Compound  Space group  Case  Functional  Remark  Result  measured
As₄S₃Te₃  -  2D sheet, ε_biax = +3% in plane  r2SCAN  doubtful  ionization energy 6.25 eV  -
SrZrNi2Sb2  R3m  -  LDA  -  computed band gap 0.00 eV  -
Mo₃TaSe₈  No. 187  (0001) in-plane biaxial strain of +0.8%  r2SCAN+D3(BJ)  -  lattice constant a 3.369 Å; lattice constant c 25.82 Å; density 7.202 g/cm³; mean distance to the nearest neighbour 2.549 Å; shortest distance from Ta to its first shell of neighbours 2.575 Å; longest distance from Ta to its first shell of neighbours 2.575 Å  -
ZnBa₂O₃  No. 71  -  PBEsol  -  hole mass (harmonic mean over directions) 1.456 m_e  -
Lu₄Sb₂BiAs  No. 166  R3̄m ordered phase, 20% dissimilar pairs  r2SCAN  -  density 9.419 g/cm³; mean distance to the nearest neighbour 2.977 Å; lattice constant a 4.230 Å; lattice constant c 83.78 Å  -
InBr  Cmcm  -4.5% biaxial strain in the (010) plane  r2SCAN  without LO-TO splitting  highest zone-center phonon 84 cm⁻¹  -
Fe₅Mn₂Ti  No. 139  (001) in-plane biaxial strain of -1.5%  SevenNet-l3i5 (machine-learned potential)  -  volume 11.3 Å³ per atom  -
HfSn3S7Se  R3m  -0.8% biaxial strain in the (0001) plane  r2SCAN  -  volume 23.7 Å³ per atom  -
WY₆S₁₂  No. 148  -  r2SCAN  -  volume 23.3 Å³ per atom  -
In₃B₅N₅P₃  No. 156  -  rev-vdW-DF2  -  formation energy 0.29 eV per atom  -
Hf4Ni3Co  Pmmm  -  r2SCAN  -  density of states within about 0.2 eV of the Fermi level 0.883 states/eV per atom  -
tetrataenite (NiFe)  -  at p = 8 GPa  WC  -  density of states within about 0.2 eV of the Fermi level 0.646 states/eV per atom; mean Fermi velocity 4.401 10⁵ m/s; spin polarisation near the Fermi level -12.78 %; largest spin moment on one atom 2.432 μB  Fe0.5Ni0.5 (alloy, Fm-3m) at ambient pressure: ordered moment = 2.6 μB (for Fe, neutron diffraction and magnetometry)
Pt₃Pd₃Si₈  No. 10  -  PET-OMat-S (machine-learned potential)  -  shear modulus (Hill average) 34.31 GPa; Young's modulus (Hill average) 95.19 GPa; Poisson's ratio (Hill average) 0.387; longitudinal speed of sound in a polycrystal 4.745 km/s; transverse speed of sound in a polycrystal 2.035 km/s; elastic Debye temperature 270.8 K  -
CuCo₄  No. 87  -  MVS  -  magnetic moment 1.47 μB per atom  -
Pd₆Co₂FeMn  No. 11  -  SevenNet-l3i5 (machine-learned potential)  -  volume 14.1 Å³ per atom  -
NbLa₃O₇  No. 62  (100) in-plane biaxial strain of +1.2%  optPBE-vdW  doubtful  electron effective mass 1.56 electron masses  -
AlMo₃Nb₃Hf  No. 146  -  MACE-MPA-0 (machine-learned potential)  -  bulk modulus 175 GPa  -
CTe2  P42/mnm  -  optPBE-vdW  -  volume 39.1 Å³ per atom  -
Cr₂B₃  No. 63  -  BEEF-vdW  -  density of states within about 0.2 eV of the Fermi level 0.670 states/eV per atom  -
CdMnOS  Pmmn  spins up-up-down-down  LDA  -  magnetic moment 0.00 μB per atom  -
In2MnSn2S6  C2/m  -  MACE-MPA-0 (machine-learned potential)  -  lowest optical phonon at the zone centre (negative if imaginary) -60.54 cm⁻¹  -
URb₂Br₆  No. 225  +4.5% biaxial (001) strain at constant perpendicular cell length  v2-sregTM  doubtful  density of states within about 0.2 eV of the Fermi level 1.022 states/eV per atom; spin polarisation near the Fermi level 100 %  -
TiMo₂S₂Se₄  No. 164  lattice fixed to that of Hf₂TiS₂Se₄  r2SCAN+rVV10  -  mean distance to the nearest neighbour 2.562 Å; mean distance from the Mo site to its 6 nearest neighbours 2.600 Å  -
Pt₃SnS₃Se₅  No. 6  (001) in-plane biaxial strain of +1%  rev-vdW-DF2  -  volume 21.2 Å³ per atom  -
ZnNi₂Ti  No. 123  -  PBEsol+DMFT  -  largest lasting moment of a d shell in the paramagnet 0.137 μB; largest instantaneous moment of a d shell 1.628 μB; mass enhancement of the quasiparticles 1.289  -
MoB  No. 141  -  AM05  doubtful: it includes the strain energy of another functional's geometry  formation energy -0.59 eV per atom  formation enthalpy = -104 kJ/mol (at 298 K)
Zr₃Hf₂N₄  No. 164  (0001) in-plane biaxial strain of +3%  r2SCAN-L  doubtful: the average over energy may be far from the value at the Fermi level itself, and can even change the other way  density of states within about 0.2 eV of the Fermi level 0.472 states/eV per atom  -
AuIn₃Sr₄N₄  No. 107  (001) in-plane biaxial strain of +1.5%  r2SCAN  -  strain normal to the (001) plane -0.758 %  -
TaTi₂C  No. 194  at p = 10 GPa  HSE03  -  volume 13.5 Å³ per atom  -
Ge₂Si₇C  No. 44  -  vdW-DF2  -  computed band gap 0.16 eV  -
AlIn₂BN₄  No. 38  -  PET-MAD-S 1.6 (machine-learned potential)  -  formation energy -0.41 eV per atom  -
SrGeH₆  No. 225  -  PBEsol+D3(BJ)-ATM  -  shear modulus (Hill average) 11.09 GPa; Young's modulus (Hill average) 29.47 GPa; elastic constant C11 75.11 GPa; elastic constant C12 5.57 GPa; elastic constant C44 3.84 GPa  -